Calculated properties

L12 TaRh3 in Pm-3m / AM05 / average volume per atom 14.1 Å³/atom [experiment: volume 14.38 Å³/atom (diffraction)]
Sn2P2S6 in Pc / PBE0 (remark: it relaxed far from the starting structure) / average volume per atom 25.4 Å³/atom [experiment: volume 22.86 Å³/atom (diffraction)]
HgIn2S4 thiospinel / MS2 / average volume per atom 23.3 Å³/atom [experiment: volume 22.57 Å³/atom (diffraction)]
CeCu2Si2 in I4/mmm / B3LYP / average volume per atom 17.5 Å³/atom [experiment: volume 16.59 Å³/atom (198 K, diffraction)]
Tl2SnS3 in C2/m / rev-vdW-DF2 / average volume per atom 27.6 Å³/atom [experiment: volume 27.15 Å³/atom (diffraction)]
L12 ThRh3 / LAK / average volume per atom 18.2 Å³/atom [experiment: volume 17.73 Å³/atom (diffraction)]
half-Heusler HfNiSn / r2SCAN+D4 / average volume per atom 18.6 Å³/atom [experiment: volume 18.77 Å³/atom (diffraction)]
Cs3Nb2AsSe11 in Cc / revPBE / average volume per atom 38.4 Å³/atom [experiment: volume 31.08 Å³/atom (diffraction)]
AuCl3 in P2_1/c / PBE0 / average volume per atom 33.7 Å³/atom [experiment: volume 26.81 Å³/atom (diffraction)]
CoCr2O4 spinel / B3LYP / average volume per atom 10.6 Å³/atom [experiment: volume 10.34 Å³/atom (diffraction)]
wolframite InNbO4 / rVV10 / average volume per atom 12.6 Å³/atom [experiment: volume 11.96 Å³/atom (diffraction)]
InF3 in R-3c / PBE / average volume per atom 16.4 Å³/atom [experiment: volume 15.19 Å³/atom (diffraction)]
cubic Laves phase LaRh2 / LAK / average volume per atom 19.8 Å³/atom [experiment: volume 18.49 Å³/atom (diffraction)]
ErPt2 in Fd-3m / vdW-DF3-opt2 / average volume per atom 18.3 Å³/atom [experiment: volume 18.11 Å³/atom (diffraction)]
Pt2Al3 in P-3m1 / PET-MAD (a learned potential that was trained on r2SCAN), at its own relaxed structure and not DFT's / average volume per atom 16.0 Å³/atom
α-Pt2Si / RPBE / average volume per atom 16.1 Å³/atom [experiment: volume 15.49 Å³/atom (diffraction)]
Pb3Bi(PO4)3 in Cc / r2SCAN+D4 / average volume per atom 14.8 Å³/atom
TaCl4 in C2/m / r2SCAN / average volume per atom 26.3 Å³/atom [experiment: volume 24.57 Å³/atom (diffraction)]
enargite-type Cu3PS4 / SCAN / average volume per atom 17.0 Å³/atom [experiment: volume 17.52 Å³/atom (diffraction)]
TbB2 in P6/mmm / r2SCANh / average volume per atom 12.2 Å³/atom [experiment: volume 12.20 Å³/atom (diffraction)]
gamma-CuI / HSEsol / average volume per atom 26.9 Å³/atom [experiment: volume 27.74 Å³/atom (diffraction)]
rock salt HfN in Fm-3m / PBE / average volume per atom 11.8 Å³/atom [experiment: volume 11.53 Å³/atom (diffraction)]
double perovskite Ba2CoWO6 / PBEsol / average volume per atom 12.9 Å³/atom [experiment: volume 13.30 Å³/atom (diffraction)]
Ba4Au3Ge20 in Pm-3n / B3LYP / average volume per atom 25.1 Å³/atom [experiment: volume 23.32 Å³/atom (diffraction)]
C40 NbSi2 in P6_222 / revPBE+D3 / average volume per atom 13.9 Å³/atom [experiment: volume 14.60 Å³/atom (diffraction)]
rhombohedral CsGeCl3 in R3m / rev-vdW-DF2 / average volume per atom 31.1 Å³/atom
LaV2Al20 in Fd-3m / optB88-vdW / average volume per atom 17.0 Å³/atom [experiment: volume 16.99 Å³/atom (293 K, diffraction)]
PtAs2 in Pa-3 / rev-vdW-DF2 / average volume per atom 18.3 Å³/atom [experiment: volume 17.71 Å³/atom (diffraction)]
tetragonal BiOI / r2SCAN+D3 / average volume per atom 24.6 Å³/atom [experiment: volume 24.16 Å³/atom (diffraction)]
FeAl2O4 in Fd-3m / r2SCANh / average volume per atom 9.6 Å³/atom [experiment: volume 9.69 Å³/atom (diffraction)]
argyrodite-type Ag7AsS6 / r2SCAN-L / average volume per atom 21.1 Å³/atom [experiment: volume 20.52 Å³/atom (diffraction)]
andradite (Ca3Fe2Si3O12) / r2SCAN+U, at 300 K with vibrations / average volume per atom 11.1 Å³/atom [experiment: volume 10.97 Å³/atom (293 K, diffraction)]